Calculated properties

tetragonal Al₄SnSiTe₂ (I-4, #82), biaxial ε∥ = +1%, (001) plane
functional: rev-vdW-DF2
calculated energy gap: 0.97 eV

tetragonal Ba₂GaNbO₆ (P4/mmm, #123), uniaxial ε_[100] = -2.4%, ε⊥ = 0
functional: r²SCAN+D3(BJ)-ATM
remark: doubtful
conduction-band effective mass: 0.44 m0

orthorhombic ScNbO₄ (Cmmm, #65), uniaxial strain ε = +1.6% along [100]
functional: r²SCAN
volume: 12.2 Å3/atom

orthorhombic ZnSnN₂ (Pna2₁, #33)
functional: HSEsol
calculated smallest direct gap: 1.353 eV

tetragonal Nb₃MoRu₂ (P4/mmm, #123), uniaxial strain ε = +1.5% along [001]
functional: revTPSS
volume: 16.0 Å3/atom

monoclinic C₈H₆O₂ (P2₁/c, #14)
functional: PBEsol+D3(BJ)
remark: doubtful: it includes the strain energy of another functional's geometry
enthalpy of formation: -0.13 eV per atom

orthorhombic Ta₃O₈ (Pmma, #51), uniaxial strain ε = +1.5% along [010]
functional: SevenNet-l3i5 (machine-learned potential)
volume: 14.0 Å3/atom
measured: unstrained Ta3O8 (Pmma): volume 13.02 Å³/atom (diffraction)

trigonal SrRu₂S₆ (P-31m, #162)
functional: r²SCAN
strong-absorption onset (α = 10 μm⁻¹): 1.038 eV
reflectivity at 589 nm: 41.02 %
refractive index n (λ = 589 nm): 3.625
optical extinction coefficient at a wavelength of 589 nm: 1.787
refractive index n (λ = 193 nm): 1.845
optical extinction coefficient at a wavelength of 193 nm: 1.384

cubic CrAg₃Te₄ (P-43m, #215)
functional: MACE-MPA-0 (machine-learned potential)
remark: without LO-TO splitting
top zone-centre optical mode: 240 cm⁻¹

Ga5Al3N4As4 (R3m)
functional: SevenNet-0 (machine-learned potential)
enthalpy of formation: -0.26 eV per atom

RuRh2In3 (P4/mmm)
functional: optPBE-vdW
density of states within about 0.2 eV of the Fermi energy: 0.383 states/eV per atom

Mg3Hg2SeTe4 (R3m)
functional: SevenNet-0 (machine-learned potential)
lowest zone-centre optic mode frequency (negative when imaginary): 19.25 cm⁻¹